1. Sc3N2 [P-3m1], H_i^{0} defect, 35 atoms per supercell: HSE N(E) within ~0.4 eV of EF 0.330 states/eV per atom
2. Ru16SiGe [C2/m]: GGA-PBEsol (remark: doubtful: it relaxed to a cell whose proportions differ from the given one's by over 8%) N(E) within ~0.4 eV of EF 0.924 states/eV per atom, Ru8Ge–Ru8Si mixing energy (I4/mmm endmembers as reference) 0.484 meV per atom
3. Hf3N [R-3c], Ti_Hf defect, site fraction 1/24: GGA-PBEsol N(E) within ~0.4 eV of EF 0.661 states/eV per atom
4. Co2La5Ge [Fmmm], V_La^{0} defect (14-fold site), 32 atoms per supercell: r²SCAN N(E) within ~0.4 eV of EF 0.886 states/eV per atom
5. ZrNb2N3 [P-6m2], C substituting for N (site 1 of 3), 1 in 24: r²SCAN N(E) within ~0.4 eV of EF 0.296 states/eV per atom
6. VAgAl2 [P4/mmm]: AM05 N(E) within ~0.4 eV of EF 0.508 states/eV per atom
7. AlGaTi [I4_1/amd]: DFT-LDA N(E) within ~0.4 eV of EF 0.454 states/eV per atom
8. Al5Ba3 [P6_3/mmc]: r2SCAN+SOC N(E) within ~0.4 eV of EF 0.428 states/eV per atom
9. Sc4InBiN2 [P-6m2], neutral Bi vacancy, 32-atom cell: GGA-PBEsol N(E) within ~0.4 eV of EF 0.532 states/eV per atom
10. TiNi [Pnma]: HSEsol N(E) within ~0.4 eV of EF 0.492 states/eV per atom
11. Ta5NbRh2 [P-4m2]: optB88-vdW N(E) within ~0.4 eV of EF 0.734 states/eV per atom
12. AgCu2Al4 [R-3m]: mBEEF N(E) within ~0.4 eV of EF 0.271 states/eV per atom
13. delta-WN [P-6m2], F substituting for N, 12.5% F: HSE N(E) within ~0.4 eV of EF 0.319 states/eV per atom
14. perovskite AlTi3C, vanadium dopant on a Ti site, site fraction 1/24: r2SCAN+D3(BJ) N(E) within ~0.4 eV of EF 0.665 states/eV per atom
15. Co3RuLa2 [P6_3/mmc]: AM05 N(E) within ~0.4 eV of EF 1.417 states/eV per atom
16. TiRuSi [Pnma]: r²SCAN (remark: doubtful: the average over energy may be far from the value at the Fermi level itself, and can even change the other way) N(E) within ~0.4 eV of EF 0.442 states/eV per atom
17. Ir5VNb2 [Amm2]: GGA-PBEsol N(E) within ~0.4 eV of EF 0.744 states/eV per atom, spin polarisation near the Fermi level 3.28 %, G_VRH 163.2 GPa, Young's modulus (Voigt–Reuss–Hill average) 416.4 GPa, highest Gamma-point phonon wavenumber of the calculated cell 270.2 cm⁻¹, max. atomic spin moment ms 0.477 Bohr magnetons
18. GaCuZr [F-43m], Sc_Zr defect, site fraction 1/8: GGA-PBEsol N(E) within ~0.4 eV of EF 0.529 states/eV per atom
19. fcc iridium [Fm-3m], Hf_Ir defect, site fraction 1/27: DFT-LDA N(E) within ~0.4 eV of EF 0.914 states/eV per atom
20. 2H-vanadium(IV) sulfide, Sc_V defect, site fraction 1/8: rev-vdW-DF2 N(E) within ~0.4 eV of EF 0.595 states/eV per atom, spin polarisation near the Fermi level -10.76 %, net spin magnetization integrated over the cell 3.014 Bohr magnetons, max. atomic spin moment ms 0.713 Bohr magnetons
21. In2Ni12VNb [I4/mmm]: GGA-PBEsol N(E) within ~0.4 eV of EF 0.573 states/eV per atom, VNi6In–NbNi6In mixing energy (P4/mmm endmembers as reference) 3.339 meV per atom
22. V2Se3 [C2/m]: rVV10 N(E) within ~0.4 eV of EF 0.581 states/eV per atom
23. AlAu14Mg [P4/mmm], V_Au^{0} defect (site 3 of 5), 32 atoms per supercell: HSE N(E) within ~0.4 eV of EF 0.258 states/eV per atom
24. MnCu2O5 [C2/m]: r2SCAN+rVV10 N(E) within ~0.4 eV of EF 0.508 states/eV per atom
25. HfTi2NbN4 [P4mm], As substituting for N (next to 1 Hf, 4 Nb and 1 Ti), 1 in 16: HSE03 N(E) within ~0.4 eV of EF 0.257 states/eV per atom
26. Ga5Rh6Sc [C2/m]: GGA-PBEsol N(E) within ~0.4 eV of EF 0.378 states/eV per atom
27. C15 Pt2Eu: HSEsol N(E) within ~0.4 eV of EF 0.486 states/eV per atom, spin polarisation near the Fermi level 19.39 %, max. atomic spin moment ms 7.009 Bohr magnetons [experimental value: ordered moment 7 μB (single crystal, for Eu, magnetization)]
28. CuZr4C2N [R-3m], V_Zr^{0} defect (3-fold site), 32 atoms per supercell: GGA-PBEsol N(E) within ~0.4 eV of EF 0.486 states/eV per atom
29. Ga3RhCa [I4mm], Si_Ga defect (8-fold site), site fraction 1/15: HSE N(E) within ~0.4 eV of EF 0.395 states/eV per atom
30. AlWTi2 [P4/mmm]: MS-PBEl N(E) within ~0.4 eV of EF 0.633 states/eV per atom
31. A15 niobium stannide [Pm-3n], vanadium dopant on a Sn site, site fraction 1/8: rev-vdW-DF2 N(E) within ~0.4 eV of EF 1.071 states/eV per atom
32. In2ZnZr3 [P4/mmm], V_Zn^{0} defect, 24 atoms per supercell: DFT-LDA N(E) within ~0.4 eV of EF 0.792 states/eV per atom